Calculated properties

1. sulvanite-type copper tantalum sulfide: DD-r²SCANH with spin-orbit coupling excess of the least direct gap over the band gap by DD-r2SCANH 0.54 eV
2. perovskite-type LuRh3B: DFT-PBE formation energy -0.79 eV per atom
3. Os3Sn/Os(0001) at +0.4% strain, 125 °C: RPBE energies in a Boltzmann average over cells with 0 to 3 CO CO coverage 0.49 ML
4. Si: silicon with 3 N and 1 Si added, in charge state +1, structure c219aa: DFT-r2SCAN energy from the start -0.75 eV
5. tetragonal CsPtGe2Sb [I4mm], (103) facet: r²SCAN+rVV10 surface energy 0.52 J/m²
6. tetragonal LaB2C2 [P4/mbm]: DFT-r2SCAN volume 11.6 Å³ per atom [experiment: volume 11.55 Å³/atom (diffraction)]
7. cubic LiGaO2 (lithium gallate) [Fd-3m]: DFT-r2SCAN net magnetic moment 0.00 μB per atom
8. monoclinic AgCdInS3 [P21]: DFT-r2SCAN formation energy -0.65 eV per atom
9. tetragonal LaScGe [I4/mmm], (001) facet: DFT-r2SCAN surface energy 0.63 J/m²
10. Ge, doped with 10^18 cm⁻³ Zn, grown at 900 °C: VASP (PBEsol with hybrid band edges) log10 of the holes per cm³ 18.09, acceptor level 0.0197 eV, supersaturation -0.573 eV
11. tetragonal CaTi2O4Cl2 [I4/mmm]: DFT-HSE06 calculated least direct gap 2.88 eV
12. tetragonal TcMn3Sb2 [P-4m2]: DFT-r2SCAN net magnetic moment 0.72 μB per atom
13. tetragonal ScNbO4 (scandium niobate) [I-4]: DFT-r2SCAN calculated least direct gap 2.81 eV [experiment: ScNbO4 (monoclinic wolframite-type, P2/c): band gap 4.8 eV (powder, UV-vis diffuse reflectance)]
14. tetragonal SrNiSn3 [I4mm]: DFT-PBE calculated band gap 0.00 eV [experiment: band gap 0 eV (a metal, no gap)]
15. hexagonal CsIrGe [P63/mmc]: DFT-r2SCAN formation energy -0.04 eV per atom
16. spinel Y2CdSe4 [Fd-3m]: r²SCAN+rVV10 density 5.05 g/cm³, energy above competing phases 3 meV/atom, cohesive energy 4.74 eV/atom